1. CoSnF6 in I4/m, spins alternating (110) planes: PBEsol (remark: doubtful: the cells may differ in a second way, such as a distortion that only some of them made, so their differences needn't come from the stated change) average volume per atom 15.0 Å3/atom [observed: CoSnF6 (R-3): volume = 13.65 Å³/atom (diffraction)]
2. BiSn<sub>3</sub>Cu<sub>4</sub>Ba<sub>2</sub> in #115, fixed Ba<sub>2</sub>Pd<sub>4</sub>Sn<sub>3</sub>Bi cell: r2SCAN density of states within about 0.2 eV of the Fermi energy 0.466 states/eV per atom
3. MgLuPd4In2 in R-3m, +0.75% uniaxial strain along [0001]: AM05 density of states within about 0.2 eV of the Fermi energy 0.369 states/eV per atom
4. ordered Ga<sub>0.125</sub>Al<sub>0.875</sub>P<sub>0.25</sub>As<sub>0.75</sub> in #6, +2% equibiaxial strain in (100): r2SCAN average volume per atom 22.8 Å3/atom
5. calcite-type FeBO3 in R-3c, +2% uniaxial strain along [0001]: r²SCAN+rVV10 magnetic moment per atom 0.00 μB per atom
6. AlB<sub>3</sub>N<sub>3</sub>P in #38: SevenNet-0 (machine-learned potential) enthalpy of formation -0.50 eV/atom
7. rock-salt InAs in Fm-3m, at 4 GPa: r2SCAN lattice parameter a 5.594 Å, crystallographic density D<sub>x</sub> 7.200 g/cm³, mean distance to the closest neighbouring atom 2.797 Å, shortest bond length from As to its first coordination sphere 2.797 Å, first-shell As bond distance (max.) 2.797 Å, ΔV/V -4.808 % [observed: InAs (phase not stated) at ambient pressure: density = 5.67 g/cm³ (single crystal, 4 K)]
8. CuPt<sub>4</sub>Ta<sub>3</sub> in #47: MACE-MPA-0 (machine-learned potential) incompressibility 241 GPa
9. KB2AsO6 in R-3: SevenNet-0 (machine-learned potential) incompressibility 60 GPa
10. Al<sub>4</sub>Ag<sub>2</sub>Ti in #166: MACE-MPA-0 (machine-learned potential) Hill shear modulus 36.61 GPa, modulus of elasticity (Hill average) 96.14 GPa, single-crystal elastic constant C11 138.1 GPa, single-crystal elastic constant C12 63.85 GPa, single-crystal elastic constant C13 52.75 GPa, single-crystal elastic constant C33 157.2 GPa
11. Pt<sub>4</sub>La<sub>2</sub>Mg<sub>3</sub>Ca in #21: HSE06 density of states within about 0.2 eV of the Fermi energy 0.427 states/eV per atom
12. ordered Cd<sub>0.875</sub>Hg<sub>0.125</sub>S<sub>0.875</sub>Se<sub>0.125</sub> in #160: r2SCAN calculated minimum vertical band gap 0.601 eV
13. Pb<sub>3</sub>Sn<sub>3</sub>C<sub>4</sub>Ge<sub>2</sub> in #25, uniaxially strained by -3% along [100]: PBEsol density of states within about 0.4 eV of the Fermi energy 0.217 states/eV per atom, strain energy 6.856 meV per atom, uniaxial tensile stress (negative in compression) -3.003 GPa
14. RhYH<sub>6</sub> in #166, uniaxially strained by -1% along [0001]: MS2 calculated band-gap energy 1.76 eV
15. Al<sub>4</sub>CuRh in #12: r2SCAN enthalpy of formation -0.45 eV/atom
16. HfTi<sub>2</sub>CrN<sub>4</sub> in #65: HSE06 magnetic moment per atom 0.25 μB per atom